First-principles data

| formula | symmetry | case | method | atomic volume [Å³ per atom] | measured |
|---|---|---|---|---|---|
| Cs2SiF6 | Fm-3m, #225 | - | PET-MAD-S 1.6+D3(BJ) (machine-learned potential) | 19.1 | volume 19.52 Å³/atom (diffraction) |
| ordered Ge2.5Si0.5C | R3m, #160 | +2% (0001) biaxial strain | DFT (PBE) | 18.1 | - |